1. Sr₃NiN₂O (space group P4/mmm), (001)-plane biaxial strain: +0.75%: r2SCAN meta-GGA hole mass (harmonic mean over directions) 0.977 m_e, largest spin moment on one atom 1.067 μB, energy relative to the unstrained cell 0.907 meV/atom, mean in-plane stress, positive in tension 1.222 GPa
2. Mn₂Ga₅ (space group P4/mbm), (110)-plane biaxial strain: +3.6%: HSE06 hybrid DFT density of states within about 0.4 eV of the Fermi level 0.332 states/eV per atom, spin polarisation near the Fermi level -9.90 %, largest spin moment on one atom 3.805 μB [experimental value: unstrained Mn2Ga5 (P4/mbm): ordered moment = 1.777 μB (for Mn, neutron diffraction)]
3. Sb4SSeTe4, sheet, +2% uniaxial strain along a shortest lattice vector: r2SCAN meta-GGA (remark: doubtful) electron affinity 4.21 eV
4. scheelite-type YVO4 (space group I41/a), at 3 GPa: HLE17 calculated smallest direct gap 2.857 eV [experimental value: YVO4 (I41/amd) at ambient pressure: band gap = 3.8 eV]
5. SrCa3MgIn3 (space group R3m), R3m order with 25% unlike pairs: HSE06 hybrid DFT (remark: doubtful: it includes the strain energy of another functional's geometry) energy relative to the R3m order with 50% unlike pairs 4.229 meV/atom
6. GaB3N2P2, sheet, -1% uniaxial strain in its plane, at right angles to a shortest lattice vector: vdW-DF3-opt2 (remark: doubtful) electron affinity 3.75 eV
7. Ru5Co3PtNi (space group P4mm), on the lattice of Fe5Co3PtNi: GGA-PBEsol largest spin moment on one atom 0.957 μB
8. PbBi₂ZrO₆ (space group R3), cell parameters taken from CaBi₂ZrO₆: GGA-PBEsol calculated band gap 2.06 eV
9. C₄H₆Se₂ (space group Fdd2): PBEsol+D3(BJ) (remark: doubtful) hole mass (harmonic mean over directions) 2.027 m_e
10. Ta₅W₃ (space group Im-3m): HSE06 hybrid DFT calculated band gap 0.00 eV
11. TiAu₂Al (space group P4/mmm): r2SCAN meta-GGA lowest optical phonon at the zone centre (negative if imaginary) 61.26 cm⁻¹
12. C₃H₅NTe₂ (space group P-1), under 4 GPa pressure: optB86b-vdW calculated band gap 1.22 eV
13. Pb₂ZnS₂Se (space group Cmc2₁), (001)-plane biaxial strain: -1.5%: N12-SX calculated smallest direct gap 2.323 eV
14. HfZrPtS₆ (space group Cm): DD-PBE0 calculated smallest direct gap 1.778 eV
15. ordered LiTaSe₁.₅S₀.₅ (space group P3m1): GGA-PBEsol lowest optical phonon at the zone centre (negative if imaginary) 41.39 cm⁻¹, mean electronic relative permittivity 12.40, long-wavelength refractive index (mean over directions) 3.521
16. SrAs₂Se₃S (space group P1), P1 ordering, 41% unlike pairs: HSE06 hybrid DFT calculated band gap 1.83 eV
17. M'-LuTaO4 (space group P2/c), +1% biaxial strain in the (100) plane: mBJ hole mass (harmonic mean over directions) 2.474 m_e
18. BaGdFe₄O₇ (space group I-4): GGA-PBEsol volume 13.6 Å³ per atom
19. Rh₁₀HfGe₅ (space group Pm): PET-OMAD-S (machine-learned potential) lowest optical phonon at the zone centre (negative if imaginary) 65.93 cm⁻¹
20. Li2PbSi (space group F-43m): r2SCAN meta-GGA energy of formation 0.03 eV per atom
21. Lu₄PdPtN₄ (space group Cmmm): TASK calculated band gap 0.00 eV
22. AgCu (space group P4/mmm), -2% uniaxial strain along [100]: GGA-PBEsol (remark: doubtful: the k-mesh, or the interpolation on it, may be too coarse) density of states within about 0.2 eV of the Fermi level 0.287 states/eV per atom
23. MgLa₂Co₂ (space group Cmmm), +2.4% uniaxial deformation along [001], cell otherwise fixed: PBEsol+DMFT largest lasting moment of a d shell in the paramagnet 0.395 μB, largest instantaneous moment of a d shell 1.486 μB, mass enhancement of the quasiparticles 1.447
24. Sr2Sc2O5 (space group P4/mmm), -1% uniaxial strain along [100]: SevenNet-0 (machine-learned potential) energy relative to the unstrained cell -0.117 meV/atom, uniaxial stress, positive in tension 0.218 GPa
25. Mg2CdAs2O8 (space group P-1), on the lattice of Mg2CuAs2O8: AM05 hole mass (harmonic mean over directions) 2.490 m_e
26. Li7Cu (space group Cmmm): HSEsol calculated band gap 0.00 eV
27. La₂Al₃LuO₉ (space group P3m1): r2SCAN meta-GGA volume 12.0 Å³ per atom
28. Al5B2P2As5 (space group R3m), +1% biaxial strain in the (0001) plane: r2SCAN meta-GGA calculated band gap 0.58 eV
29. Au₆GaBi (space group Pmm2): PET-MAD-S 1.6 (machine-learned potential) (remark: doubtful: it relaxed to a cell whose proportions differ from the given one's by over 8%) bulk modulus 94 GPa
30. LaZnGe₂ (space group P2₁/m): SevenNet-0 (machine-learned potential) bulk modulus 70 GPa
31. MnPd₅As (space group P4/mmm), (001) biaxial strain, ε_∥ = -3%, ε_⊥ = 0: GGA-PBEsol (remark: not the ground state) net moment 0.00 μB per atom
32. B₄P₃Bi (space group I-42m): HSE06 hybrid DFT energy of formation -0.06 eV per atom